DFT results

revTPSS run on B19 TiPt finished: ΔE_f = -0.9 eV/atom
BLYP run on awaruite (FeNi3) finished: ΔE_f = -0.1 eV/atom
RPBE run on CdSb-type ZnSb finished: ΔE_f = 0.0 eV/atom; vs measured: formation enthalpy = -14.6 kJ/mol
DFT (LDA) run on KEuPSe4 (No. 11) finished: ΔE_f = -1.0 eV/atom
HSEsol run on CsTbCdSe3 (Cmcm) finished: ΔE_f = -1.6 eV/atom
MS2 run on B2 RhAl (No. 221) finished: ΔE_f = -1.1 eV/atom; vs measured: formation enthalpy = -212.7 kJ/mol (powder, direct synthesis calorimetry)
DFT-HSE06 run on BaV2O6·H2O (No. 19) finished: ΔE_f = -2.3 eV/atom
DFT-r2SCAN run on YAu3 (Pmmn) finished: ΔE_f = -0.8 eV/atom